Computed values

zinc-blende NbN was studied in revPBE (remark: doubtful: it includes the strain energy of another functional's geometry), where its ΔE relative to the B1 phase equals 220.9 meV atom⁻¹. monoclinic ordered W0.5Mo0.5Si2 (No. 3) (biaxially strained by -2.4% in the (001) plane) was studied in DFT (PBEsol), where its E_strained − E_unstrained equals 26.72 meV atom⁻¹ and its mean in-plane normal stress in the tension-positive convention equals -13.78 GPa. rhombohedral CdPbSTe (No. 160) (in the unit cell of CdHgSTe) was studied in DFT (LDA) (remark: doubtful), where its CBM effective mass equals 0.54 m₀. Within PET-OMat-S (machine-learned potential), a nanosheet of Sb2SeTe2 (+0.75% in-plane biaxial strain) is found to have a minimum optical phonon frequency ω_min at the Γ point (imaginary modes negative) of 46.66 cm^-1. trigonal HfTaNb2N4 (No. 156) was studied in PET-MAD-S 1.6 (machine-learned potential), where its Hill shear modulus equals 184.2 GPa, its aggregate Young's modulus Y (VRH) equals 443.2 GPa, its single-crystal elastic constant C11 equals 501.8 GPa, its single-crystal elastic constant C12 equals 164.6 GPa, its single-crystal elastic constant C13 equals 85.41 GPa and its single-crystal elastic constant C33 equals 565.0 GPa. L12 Cu3Al (No. 221) was studied in WC, where its N(E) within ~0.2 eV of EF equals 0.306 states/eV per atom and its mean Fermi speed equals 10.66 10⁵ m/s. cubic Ba2NiWO6 (No. 225) was studied in MACE-MPA-0 (machine-learned potential), where its atomic volume equals 13.8 A^3/atom. Experimentally, it has a volume of 13.12 Å³/atom (diffraction). rhombohedral ZrNbCN (No. 160) (biaxially strained by +1% in the (0001) plane) was studied in PET-OMat-S (machine-learned potential), where its atomic volume equals 12.0 A^3/atom. Within DFT (r2SCAN), rhombohedral IrCu2Al (No. 160) is found to have a crystallographic density Dx of 11.26 g cm⁻³, a mean nearest-neighbour distance of 2.470 Å, a lattice constant a of 4.120 Å, a c-axis length of 20.84 Å and a mean distance between the iridium site and the 14 closest atoms of 2.722 Å. Within DFT (r2SCAN), monoclinic HgZn5Te6 (No. 8) (biaxially strained by -3% in the (100) plane) is found to have an atomic volume of 28.4 A^3/atom. Within SevenNet-0 (machine-learned potential), NiAs2 (Pa-3) (on the lattice of PtAs2) is found to have a longitudinal wave velocity of the polycrystalline aggregate of 3.892 km/s, a speed of sound (shear waves, polycrystal) of 1.935 km/s and a θD from elastic constants of 244.3 K. Within PBE+D3, rock-salt CsBr (No. 225) (remark: doubtful) is found to have a hole conductivity effective mass (directional harmonic mean) of 1.708 m₀.